InOSc$_{3}$ in Pmmm was studied in MS2, where its ΔH$_{f}$ equals -1.50 eV per atom.

Ba$_{3}$MoO$_{6}$ in C2/m (+0.75% (001) biaxial strain) was studied in r²SCAN, where its longest O–neighbour distance in the first coordination sphere equals 1.934 Å and its lattice strain Δd/d$_{0}$ of the (001) planes equals -0.941 %.

ordered GeS$_{0.5}$Te$_{0.5}$ in Cm (+1.5% (100) biaxial strain) was studied in SCAN, where its theoretical E$_{g}$^dir equals 0.455 eV.

Within HSE12s, IrMgPtTi in F$\bar{4}$3m is found to have a mean atomic volume of 14.9 Å³/atom.

GeHfSe$_{4}$ in I4$_{1}$/a (uniaxially strained by -1.2% along [100]) was studied in SevenNet-0 (machine-learned potential), where its mean atomic volume equals 23.1 Å³/atom.

Within r²SCAN, AsCaInO in P6$_{3}$mc is found to have a crystal density of 4.792 g/cm^3, a nearest-neighbor distance averaged over all atoms of 2.292 Å, an a of 4.048 Å, a cell length c of 12.00 Å and an average distance from the In site to the atoms in its nearest-neighbour shell of 2.091 Å.

Within HSE06, GeO$_{4}$Ti in I$\bar{4}$m2 is found to have a mean atomic volume of 10.9 Å³/atom.

PtS$_{2}$SeSn in C2/m (-1.5% (010) biaxial strain) was studied in r2SCAN+rVV10 (remark: without LO-TO splitting), where its highest-frequency Γ mode without LO–TO splitting equals 384 cm^-1.

Cu$_{8}$NiPt in P4/m was studied in PET-OMat-S (machine-learned potential), where its G$_{H}$ equals 52.96 GPa, its E$_{Hill}$ equals 142.9 GPa, its maximum phonon frequency at Γ (simulation cell) equals 241.7 cm^-1, its PtCu$_{4}$–NiCu$_{4}$ mixing energy (I4/m endmembers as reference) equals 4.198 meV/atom, its Poisson's ratio (Hill) equals 0.349 and its polycrystalline longitudinal sound velocity equals 4.683 km s⁻¹.

Within r²SCAN, AgAsKRb in P2$_{1}$/m (remark: doubtful) is found to have a reciprocal of the direction-averaged inverse hole effective mass of 2.726 m_e.

Within HSE06, F$_{6}$ScY in Fm$\bar{3}$m is found to have a mean atomic volume of 18.4 Å³/atom.

Within PBEsol+U, Ag$_{3}$BaGa in I4mm is found to have a mean atomic volume of 23.1 Å³/atom.

Ba$_{2}$O$_{6}$PbSn in Fm$\bar{3}$m was studied in SevenNet-l3i5 (machine-learned potential) (remark: doubtful: the cell and its end members may not have kept one structure), where its BaSnO$_{3}$–BaPbO$_{3}$ mixing energy (Pm$\bar{3}$m endmembers as reference) equals 7.865 meV/atom.

Within GGA-PBEsol, BC8 Si is found to have a mean atomic volume of 18.0 Å³/atom. In the lab, it shows a volume of 18.26 Å³/atom (diffraction).

Within r²SCAN, AlO$_{6}$V$_{3}$ in R3 (remark: not the ground state; without LO-TO splitting) is found to have a highest-frequency Γ mode without LO–TO splitting of 660 cm^-1.

ZrAuCu4 in P6/mmm was studied in r²SCAN, where its average DOS within approximately ±0.2 eV of the Fermi level equals 0.475 states/eV per atom.

ITeY in P4/nmm was studied in r²SCAN, where its ΔH$_{f}$ equals -1.40 eV per atom.

Within PBEsol+D3, NaInO2 in R-3m is found to have a ΔH$_{f}$ of -1.93 eV per atom.

Ag$_{2}$PbS$_{2}$Se$_{2}$Zr in C2 was studied in MGGAC, where its reciprocal of the direction-averaged inverse hole effective mass equals 0.369 m_e.

Within GGA-PBEsol, ordered Al$_{0.625}$In$_{0.375}$ in Amm2 is found to have a mean atomic volume of 21.1 Å³/atom.

Ti4RuPd in P4/mmm (-3% biaxial strain in the (001) plane) was studied in GGA-PBEsol (remark: without LO-TO splitting), where its highest-frequency Γ mode without LO–TO splitting equals 330 cm^-1.

Within LDA, S$_{4}$Se$_{2}$Sn$_{3}$ in P3m1 is found to have an electron band mass of 0.37 m_e.

TiMoSi in Fmmm was studied in GGA-PBEsol, where its bulk resistivity at room temperature equals 47.3 μΩ·cm.

Zr2SSe2Te in P3m1 was studied in HSE06+D3(BJ), where its ΔH$_{f}$ equals -1.49 eV per atom.

Al$_{2}$BaO$_{9}$Sr$_{2}$Zr in P$\bar{3}$m1 (-1% (0001) biaxial strain) was studied in GGA-PBEsol, where its average DOS within approximately ±0.4 eV of the Fermi level equals 0.627 states/eV per atom, its E(ε) − E(0) equals 2.242 meV/atom and its half-trace of the in-plane stress tensor (compression negative) equals -2.938 GPa.

Within r2SCAN+D3(BJ), PtS$_{4}$Se$_{2}$Sn$_{2}$ in C2/m (-1% (100) biaxial strain) is found to have an E(ε) − E(0) of 1.030 meV/atom and a half-trace of the in-plane stress tensor (compression negative) of -0.736 GPa.

Within r2SCAN+rVV10, Co$_{4}$Ni in I4/m is found to have a theoretical band gap E$_{g}$ of 0.00 eV.

Within GGA-PBEsol, La$_{2}$RuTe in R$\bar{3}$m is found to have an elastic stiffness c44 of 34.12 GPa, a Poisson's ratio (Hill) of 0.322, a polycrystalline longitudinal sound velocity of 3.674 km s⁻¹, an isotropic aggregate V$_{S}$ of 1.885 km s⁻¹ and an elastic-constant Debye temperature T$_{D}$ of 205.1 K.

La$_{3}$Mg$_{2}$Sn in Cmmm was studied in optB88-vdW, where its theoretical band gap E$_{g}$ equals 0.00 eV.

Cs$_{2}$Pb$_{2}$Se$_{4}$Sr in C2/m (-1% (001) biaxial strain) was studied in GGA-PBEsol (remark: without LO-TO splitting), where its highest-frequency Γ mode without LO–TO splitting equals 176 cm^-1.

Within GGA-PBEsol, NTi$_{2}$ in P$\bar{3}$m1 (at the lattice parameters of Hf$_{2}$N) is found to have an average DOS within approximately ±0.2 eV of the Fermi level of 0.974 states/eV per atom and an average band velocity magnitude at E$_{F}$ of 2.107 10⁵ m/s.

Within revPBE0, ordered PbSe$_{0.2}$Te$_{0.8}$ in C2/m is found to have a theoretical band gap E$_{g}$ of 1.74 eV.